Computed values

hexagonal boron monoarsenide [P63mc] by r²SCAN+rVV10 -> bulk modulus B 144 GPa [observed: BAs (zinc blende, F-43m): bulk modulus 148 GPa]
orthorhombic SnY14Li2Si15 [Pmm2] by r²SCAN -> bulk modulus B 81 GPa
PtTi15O32 [Fmmm] by r²SCAN -> bulk modulus B 235 GPa
rhombohedral IrCo3Ge3Sb6Se3 [R-3] by r²SCAN+rVV10 -> bulk modulus B 93 GPa